Simulation summary

At the DFT-r2SCAN level, Cr<sub>2</sub>Sn<sub>3</sub>Ge (Amm2) shows a volume per atom of 17 A^3/atom.
According to SG4, ZrRhNiCu (Pmmm) (uniaxial strain ε = +3% along [001]) has a volume per atom of 14 A^3/atom.
According to TASK, orthorhombic Sb<sub>2</sub>Se<sub>3</sub> (Pnma) ((010) biaxial strain, ε<sub>∥</sub> = -3%, ε<sub>⊥</sub> = 0) has a calculated bandgap energy of 1.4 eV. Experimentally, unstrained Sb2Se3 (orthorhombic, Pnma) has a band gap of 1.2 eV.
According to SG4, AlSeF (C2/m) (remark: doubtful: it includes the strain energy of another functional's geometry) has a ΔE<sub>f</sub> of -1.8 eV per atom.
According to DFT-PBEsol, Ag<sub>2</sub>ZnSiSeS<sub>3</sub> (P1) has a transverse elastic wave velocity in the polycrystal of 2.002 km/s and an elastic Debye temperature θ<sub>D</sub> of 243.9 K.
According to DFT-PBEsol, Cs<sub>2</sub>BiSbN<sub>2</sub> (Cm) has a calculated bandgap energy of 0.0 eV.
At the LC-ωPBE level, Ba<sub>2</sub>LaFeO<sub>6</sub> (Fm-3m) (remark: not the ground state) shows a total magnetic moment per atom of 0.3 μ_B/atom.
According to HISS+SOC, stannite Cu<sub>2</sub>ZnSiTe<sub>4</sub> (I-42m) has a calculated minimum direct energy gap of 1.298 eV. In experiments on Cu2ZnSiTe4 (I-42m), the band gap is 1.47 eV (tetragonal).
At the DFT-PBEsol level, MnCo<sub>7</sub> (Fm-3m) shows a volume per atom of 10 A^3/atom.
At the DFT-HSE06 level, Sc2N (P-3m1) (on the lattice of Sc2O) (remark: without LO-TO splitting) shows a highest-frequency Γ mode without LO–TO splitting of 460 1/cm.
At the DFT-HSE06 level, Zn<sub>4</sub>S<sub>2</sub>SeTe (P-4m2) shows a ΔE<sub>f</sub> of -0.8 eV per atom.
At the mBEEF level, BeCdSe<sub>2</sub> (Cm) (-0.75% (010) biaxial strain) shows an energy relative to the unstrained structure of 1.025 meV/atom and a mean in-plane stress σ<sub>∥</sub> (positive = tensile) of -0.936 GPa.
At the DFT-PBEsol level, HfSnGe<sub>2</sub>O<sub>8</sub> (Pmmm) shows a ΔE<sub>f</sub> of -2.1 eV per atom.
At the AFQMC level, B3 CaSe shows a cohesive energy E<sub>c</sub> of 4.165 eV per atom. In experiments on CaSe (Fm-3m), the cohesive energy is 776 kJ/mol (heats of formation).
At the SevenNet-0 (machine-learned potential) level, Ca<sub>2</sub>IrO<sub>3</sub> (Immm) shows a Voigt–Reuss–Hill shear modulus of 41.70 GPa, a Hill-averaged Young's modulus of 111.5 GPa, a Poisson's ratio ν<sub>H</sub> in the Hill approximation of 0.337, a v<sub>L</sub> (polycrystal) of 5.117 km/s, a transverse elastic wave velocity in the polycrystal of 2.535 km/s and an elastic Debye temperature θ<sub>D</sub> of 354.3 K.
At the DFT-r2SCAN level, Ti<sub>4</sub>Ta<sub>4</sub>CrMo (P-1) shows a maximum first-shell bond length around titanium of 3.461 Å.
According to r²SCAN+D3(BJ), Li<sub>3</sub>AgGe<sub>2</sub>O<sub>6</sub> (P2<sub>1</sub>) has a ΔE<sub>f</sub> of -1.8 eV per atom.
According to DFT-PBEsol, InAl<sub>3</sub>N<sub>4</sub> (Amm2) has a volume per atom of 12 A^3/atom.
At the DFT (LDA) level, InGaBi2 (P3m1) shows a calculated bandgap energy of 0.0 eV.
At the PBE0-1/3 level, KRb3SeSO6 (P3m1) (remark: doubtful: it includes the strain energy of another functional's geometry) shows an excess enthalpy over a mechanical mixture of P3m1 K<sub>4</sub>SeSO<sub>6</sub> and P3m1 Rb<sub>4</sub>SeSO<sub>6</sub> of -11.96 meV/atom.
According to PBEsol+D3(BJ), Ba<sub>2</sub>AgCu (R3m) ((11-20) biaxial strain, ε<sub>∥</sub> = -3%, ε<sub>⊥</sub> = 0) has a calculated bandgap energy of 0.0 eV.
According to DFT-HSE06, Mg<sub>3</sub>HfZr<sub>2</sub>Ir<sub>3</sub>Al<sub>3</sub> (Imm2) has a highest Γ-point phonon frequency of the simulation cell of 374.4 1/cm and an excess enthalpy over a mechanical mixture of F-43m MgZrIrAl and F-43m MgHfIrAl of -0.163 meV/atom.
According to DFT (LDA), wurtzite ZnTe (P6<sub>3</sub>mc) (under uniaxial strain of +4.5% in the [0001] direction, other dimensions fixed) has a calculated bandgap energy of 1.0 eV. In the lab, ZnTe (P63mc) shows a band gap of 2.3 eV (nanostructure, micro-photoluminescence of single nanowires at room temperature).
At the DFT-PBEsol level, NiTaZrSi3 (Amm2, no. 38) shows a ΔE<sub>f</sub> of -0.5 eV per atom.
According to LAK, BaHgO2 (P63/mmc) has a ΔE<sub>f</sub> of -1.8 eV per atom.
According to PET-OMAD-S (machine-learned potential), AuSn<sub>2</sub>In (P4/mmm) has a volume per atom of 23 A^3/atom.
According to PBEsol+DMFT, Ti2NbN3 (Immm) has a calculated bandgap energy of 0.0 eV.
According to DFT-HSE06, CoCr2SnO6 (R3) has a lowest optical phonon frequency at Γ (imaginary shown as negative) of 166.6 1/cm.
According to DFT-PBEsol, ScNb<sub>2</sub>Si<sub>2</sub> (P4/mbm) has a lowest optical phonon frequency at Γ (imaginary shown as negative) of 159.3 1/cm, a phonon-limited basal-plane resistivity at 300 K of 44.78 μΩ·cm, a ρ<sub>ph</sub>(300 K) along c of 7.402 μΩ·cm, an electron-phonon coupling strength λ of 0.168 and an electron MFP at 300 K of 11.16 nm.
According to MACE-MPA-0 (machine-learned potential), SrZn<sub>2</sub>O<sub>3</sub> (Immm) has a volume per atom of 13 A^3/atom.
According to WC, RuGe (P6/mmm) has a density of states within about 0.2 eV of the Fermi energy of 1.207 states/eV per atom.
According to DFT-PBEsol, AsClI2MgZn2 (No. 6) has an ε<sub>s</sub> of 9.